Simulation summary

formula, space group, case, functional, remark, result, experimental value
hafnium(IV) oxide (HfO₂), -, "(001)-oriented slab, about 8 Å thick", HSE06@PBE, -, VBM depth below vacuum 6.45 eV, -
Ti₃TlN, "Pm-3m, cubic", "neutral vacancy on the N sublattice, 35-atom cell, from the pure elements", PBE, -, E_form 3.73 eV, -
ordered Mg₀.₇₅Zn₀.₂₅O, "R-3m, rhombohedral", -, PBE, -, lattice parameter a 3.024 Å; unit-cell edge length c 29.56 Å, -
Ti₂Nb₂CoRu₃, "Fmmm, orthorhombic", -, MACE-MPA-0 (machine-learned potential), -, incompressibility 203 GPa, -
In₅N₂P₃(100), "Imm2, orthorhombic", 7.8 Å film, PBEsol, -, E_vac − E_CBM 4.38 eV, -
ordered Sn₀.₅Ge₀.₅O₂(100), "P-42₁m, tetragonal", 4.7 Å film, SevenNet-l3i5+D3(BJ) (machine-learned potential), -, γ_surf 0.97 J/m2, -
TaNb₂CN₂(010), "Imm2, orthorhombic", 6.6 Å film, r2SCAN, -, density of states N(E) averaged over approximately EF ± 0.2 eV 0.488 states/eV per atom, -
LaPtNiSi₂(100), "I4mm, tetragonal", 8.3 Å film, PET-OMat-S (machine-learned potential), -, γ_surf 1.21 J/m2, -
Na6S2O8FCl, Fm-3m, "neutral Na interstitial, 36-atom cell, from the pure elements", PBEsol, -, E_form 2.51 eV, -
lead zirconate titanate 50/50 (Pb₂ZrTiO₆), "Amm2, orthorhombic", -, r2SCAN, -, harmonic mean of the directional hole effective masses 0.587 m_0, -
β-trisilicon tetranitride(0001), "P6₃/m, hexagonal", 7.3 Å film, SCAN, -, calculated Eg 2.29 eV, bulk Si3N4 (amorphous): band gap 5.0 eV (approximate value)
1T-hafnium(IV) sulfide, "P-3m1, trigonal", "atomically thin sheet, 4 layers", HSE06, -, VBM depth below vacuum 6.86 eV, -
chalcopyrite copper indium selenide, "I-42d, tetragonal", -, PET-OMat-S+D3(BJ) (machine-learned potential), -, formation enthalpy -0.38 eV/atom, formation enthalpy -200 kJ/mol
ScHgGaO₄(11-20), "R3m, rhombohedral", 6.7 Å film, LDA, -, E_vac − E_CBM 5.00 eV, -
GeSi3O8, Cmmm, "Sb substituting for Si (site 1 of 2), 1 in 6", PBE, doubtful, total magnetization of the cell 0.378 μ_B; largest on-site spin moment 0.168 μ_B, -
ordered PtSn₀.₅Si₀.₅, "Pmn2₁, orthorhombic", -, LDA, -, density of states N(E) averaged over approximately EF ± 0.2 eV 0.284 states/eV per atom, -
ZrHfO4, P-4m2, "Ta substituting for Hf, 1 in 4", SevenNet-l3i5+D3(BJ) (machine-learned potential), -, substitution energy E_sub 2.83 eV, -
CuPt-ordered InGaSb2, R3m, "neutral Ga vacancy, 28-atom cell", PBE, -, average outward relaxation of the first-neighbor shell around the defect -0.289 Å; maximum change in position of a host atom 0.707 Å, -
AlIn3O6, Cm, -, PBE, -, electron effective mass m* 0.18 m_0, -
germanium-III(001), -, "9.0 Å film, hydrogen-capped", PBE, -, calculated smallest direct gap 1.351 eV, -
Mg₄PbP₂As₂, "P4/mmm, tetragonal", "neutral Pb-on-As antisite (8-fold site), 36-atom cell", r2SCAN, -, average outward relaxation of the first-neighbor shell around the defect 0.095 Å; maximum change in position of a host atom 0.477 Å, -
lead metagermanate (PbGeO₃), "C2/m, monoclinic", -, PBEsol, -, calculated Eg 1.16 eV, "PbGeO3 (phase not stated): optical gap 3.94 eV (powder, nanostructure, flower-like microstructures of nanorods 100-300 nm wide, optical absorption edge)"
CdZn₃Se₂Te₂, "Cmm2, orthorhombic", -, PBE+D3(BJ), -, formation enthalpy -0.49 eV/atom, -
ordered Ge₀.₅Si₂.₅N₄, "Pm, monoclinic", "neutral vacancy on the N sublattice (site 1 of 8), 28-atom cell, from the pure elements", PBEsol, -, E_form 5.38 eV, -
ZrNbSn₄S₆Se₆, "P3m1, trigonal", -, PET-OMAD-S (machine-learned potential), doubtful: it includes the strain energy of another functional's geometry, formation enthalpy -0.62 eV/atom, -
ordered Ta₀.₅Nb₀.₅N, "P-6m2, hexagonal", "W replacing Ta, 1 in 8", SevenNet-0 (machine-learned potential), -, substitution energy E_sub 2.11 eV, -
β-trigermanium tetranitride(0001), -, 7.8 Å film, PBEsol, doubtful: it includes the strain energy of another functional's geometry, γ_surf 2.11 J/m2, -
ordered W₀.₅Mo₀.₅Se₂, "Pmmn, orthorhombic", -, r2SCAN+D3(BJ)-ATM, -, calculated Eg 1.07 eV, "W0.5Mo0.5Se2 (monolayer, P63/mmc): optical gap 1.63 eV (monolayer, 12 K, photoluminescence)"
Ta₂F, "Fmmm, orthorhombic", "neutral F self-interstitial, 36-atom cell, Ta-rich", r2SCAN, -, E_form -0.96 eV, -
Si3Ge2Sn, P3m1, "(11-20) surface, 6.0 Å film, hydrogen-capped", PBEsol, -, surface energy referenced to the bulk and molecular H₂ 0.216 J/m2, -
ordered InTe₀.₅S₀.₅, -, atomically thin sheet, PBEsol, -, mean nearest-neighbour (NN) spacing 2.607 Å; thickness d from the bottommost to the topmost atom 3.916 Å; lattice parameter a 5.890 Å; b 8.122 Å; mean interatomic distance between sulfur and its 3 nearest neighbouring atoms 2.545 Å; mean interatomic distance between tellurium and its 3 nearest neighbouring atoms 2.855 Å, -
ordered Ge₀.₅₆₂₅Si₀.₄₃₇₅, "Pm, monoclinic", "neutral vacancy on the Ge sublattice (site 5 of 9), 32-atom cell", PBEsol, -, average outward relaxation of the first-neighbor shell around the defect -0.229 Å; maximum change in position of a host atom 0.410 Å, -